Calculated properties

PBEsol run on B32 AlLi finished: elastic constant C44 = 57.34 GPa, Hill-averaged Poisson ratio = 0.214, longitudinal acoustic velocity (polycrystalline average) = 7.371 km s⁻¹, shear sound speed (polycrystalline) = 4.447 km s⁻¹, Debye temperature from elastic constants = 583.6 K
PET-OMat-S (machine-learned potential) run on BIn2P3 (space group I-4m2) finished: V/N = 20.7 Å³/atom
PET-MAD-S 1.6 (machine-learned potential) run on YGaN2 (space group P-4m2), -0.75% biaxial strain in the (110) plane finished: strain energy per atom = 0.657 meV/atom, avg. in-plane stress (+ = tension) = -1.019 GPa
HSE06@PBE run on fluorite-type F2Sr finished: calculated lowest direct bandgap = 9.173 eV
optB88-vdW run on β-SnTe finished: calculated lowest direct bandgap = 0.239 eV; vs observed: band gap 0.3 eV (rock-salt, 0 K, direct)
LDA run on C2SiTi (space group P3m1), [11-20] axis strained by +2.25%, remaining dimensions unchanged (remark: doubtful: the k-points may have missed a band edge, or a crossing of bands) finished: reciprocal of the direction-averaged inverse hole effective mass = 0.406 mₑ
PBE run on rock-salt RbF (space group Fm-3m) finished: bulk modulus B0 = 25 GPa; vs observed: bulk modulus 26.68 GPa (NaCl structure, ultrasonic)
PBE0 run on CdSe2Zn (space group P-4m2) finished: calculated bandgap = 2.29 eV; vs observed: CdSe2Zn (alloy, F-43m): band gap 2.1 eV (experimental value quoted from Adachi's 2009 compilation)
PBEsol run on W2PdB2 (space group Immm) finished: bulk modulus B0 = 317 GPa
PBEsol run on CP2Sr (space group R-3m) (remark: doubtful) finished: static dielectric constant ε0 = 15.2
r2SCAN run on AgAl2Ti (space group I-4m2) finished: average DOS within approximately ±0.2 eV of the Fermi level = 0.724 states/eV per atom, mean magnitude of the group velocity on the Fermi surface = 4.120 10⁵ m/s, Hill shear modulus = 54.93 GPa, Hill-averaged Young's modulus = 141.9 GPa, elastic constant C11 = 171.3 GPa, elastic constant C12 = 94.61 GPa
LDA run on zincblende BeSe finished: bulk modulus B0 = 84 GPa; vs observed: bulk modulus 92 GPa (zincblende)